Calculated properties

At the Boltzmann equation in r2SCAN+rVV10 level, AlN (temperature: 300, grain: 20) shows a mean κ_lat at T = 300 K obtained by solving the phonon Boltzmann equation with r2SCAN force constants of 346.40 W/mK, a lowest directional κL at 300 K (r2SCAN, phonon BTE) of 320.41 W/mK, a highest-to-lowest directional ratio of lattice thermal conductivity κl at 300 K obtained by solving the BTE with r2SCAN force constants of 1.12, a ⟨Γ/ω⟩ (phonon BTE, r2SCAN, 300 K) of 0.20 %, a coherence fraction κC/(κP + κC) at 300 K from r2SCAN BTE calculations of 0.00 % and an average lattice thermal conductivity at 300 K for a grain size of 20 nm (r2SCAN+rVV10) of 36.7 W/mK. In the lab, it shows a thermal conductivity of 2.85 W/(cm K), or 285 W/(m K) (2H). At the r²SCAN level, Li3N2 in Immm shows a total magnetic moment per atom of 0.00 μB/atom. According to r²SCAN, SrSn4 in Cmcm has a computed bandgap energy of 0.00 eV. In the lab, it shows a band gap of 0 eV (a metal, no gap). According to Boltzmann equation in the hybrid HSE06, Ni(BrO3)2 in P21 (temperature: 300) has a phonon ⟨Γ/ω⟩ at 300 K (HSE06, BTE) of 6.00 % and a relative coherence contribution to the lattice thermal conductivity at 300 K (BTE, HSE06) of 33.00 %. According to r2SCANh, TlCuO in C2/c has a computed bandgap energy of 1.39 eV. According to HSE, ZnAlGeN3 in C2221 has a computed bandgap energy of 3.66 eV. At the r²SCAN level, TmNb3O6 in P6322 shows an atomic volume of 12.5 Å³/atom. At the r2SCAN+rVV10 level, Ag2Ti2VO6(PO4) in Pna21 shows a total magnetic moment per atom of 0.00 μB/atom. At the HSE level, Al4SiCN4 in Cmc21 shows a computed Eg^dir of 4.59 eV, a mass per unit volume of 3.27 g/cm³ and an E_compound − E_competing phases of 22 meV per atom. According to r2SCAN, from the optical spectrum, Li2Cu5S5 in R-3m has a free-carrier plasma frequency ωp of 2.71 eV. According to strained cells' levels (r2SCAN, without spin-orbit coupling), ordered Mg0.25Zn0.75Sb in Pc (temperature: 600, bands: hse06, carriers: holes, doping: 19) has a deformation potential constant for holes of 1.6 eV. According to HSE, InS in C2/m (carriers: holes) has a hole mass mh along the lowest-mass direction with the HSE06 hybrid functional of 0.49 m0, a largest principal hole effective mass (HSE06) of 15.98 m0, an assured m*_DOS,h (HSE06) of 1.91 m0, a Nv*K* for holes (HSE06) of 2.3, an assured valence-band Fermi surface complexity factor Nv*K* from HSE06 of 2.3 and a minimum same-k energy spacing between the topmost valence band and the next near the valence band maximum in HSE06 of 0.22 eV.